Experiment gives K2PdBr4 (P4/mmm) a formation enthalpy of -938.1 kJ/mol (298.15 K, National Bureau of Standards selected thermochemical value).
Task: estimate the LDA result for tetragonal K2PdBr4 [P4/mmm].
Answer: E_form -1.41 eV atom⁻¹

Q: What does r2SCAN give for cubic AuAgIn [F-43m]?
A: The E_form is -0.11 eV atom⁻¹.

Task: estimate the r2SCAN result for tetragonal Cu2HgI4 [P-42m].
Answer: E_form -0.41 eV atom⁻¹

Task: estimate the PET-OMAD-S (machine-learned potential) result for tetragonal LaPd2Ga2 [I4/mmm] (remark: doubtful: it relaxed to a cell whose proportions differ from the given one's by over 8%).
Answer: E_form -0.79 eV atom⁻¹

Task: estimate the PBE result for Hf2ZrC2N [P-3m1].
Answer: E_form -1.29 eV atom⁻¹

Task: estimate the PBEsol result for tetragonal W2Si3 [I4/mmm].
Answer: E_form -0.22 eV atom⁻¹

Q: What does PBEsol give for cubic InB3N4 [P-43m]?
A: The E_form is -0.35 eV atom⁻¹.

Experiment gives OsS2 (cubic, Pa-3) a formation enthalpy of -146.9 kJ/mol (298 K).
Q: What does PW91 give for tetragonal OsS2 [P42/mnm]?
A: The E_form is -0.20 eV atom⁻¹.

Task: estimate the PET-OMat-S (machine-learned potential) result for rhombohedral TiMoVC2 [R3m].
Answer: E_form -0.51 eV atom⁻¹

Q: What does SCAN give for cubic Ag3Rh [Pm-3m]?
A: The E_form is 0.24 eV atom⁻¹.

Task: estimate the r2SCAN result for tetragonal Hf2TaWN2 [P4mm].
Answer: E_form -0.53 eV atom⁻¹

Task: estimate the PET-OMat-S (machine-learned potential) result for CrB-type LaGa [Cmcm].
Answer: E_form -0.59 eV atom⁻¹

Q: What does r2SCAN give for cubic ordered Zr0.75Ti0.25N [Pm-3m]?
A: The E_form is -1.89 eV atom⁻¹.

Q: What does SevenNet-0 (machine-learned potential) give for AgAl3 [P-3m1]?
A: The E_form is -0.03 eV atom⁻¹.

Q: What does PBE give for tetragonal GeSi5 [I-4m2]?
A: The E_form is 0.01 eV atom⁻¹.

Task: estimate the LDA result for trigonal AgCuRu [P3m1].
Answer: E_form 0.36 eV atom⁻¹

Task: estimate the optB88-vdW result for tetragonal LaScInN3 [I4mm] (remark: doubtful: it includes the strain energy of another functional's geometry).
Answer: E_form -1.08 eV atom⁻¹

As measured, ZnS (F-43m) has a formation enthalpy of -206.1 kJ/mol.
Task: estimate the PET-OMAD-S (machine-learned potential) result for rocksalt ZnS [Fm-3m].
Answer: E_form -0.56 eV atom⁻¹

Q: What does PET-OMat-S (machine-learned potential) give for Ti2AgAl [I4/mmm]?
A: The E_form is -0.17 eV atom⁻¹.

Q: What does r2SCAN give for tetragonal TiIn2 [P4/mmm] (remark: doubtful: it includes the strain energy of another functional's geometry)?
A: The E_form is -0.18 eV atom⁻¹.

In the lab, Cu3Al (phase not stated) shows a formation enthalpy of -16.8 kcal/mol (298 K).
Task: estimate the PET-OMAD-S (machine-learned potential) result for cubic Cu3Al [Pm-3n].
Answer: E_form -0.15 eV atom⁻¹

Task: estimate the LAK result for Heusler LiAg2Sn [Fm-3m].
Answer: E_form -0.10 eV atom⁻¹

Task: estimate the PBEsol result for rhombohedral BGaP2 [R3m].
Answer: E_form -0.16 eV atom⁻¹

Task: estimate the PBEsol result for cubic Cu3Rh [Pm-3m].
Answer: E_form 0.06 eV atom⁻¹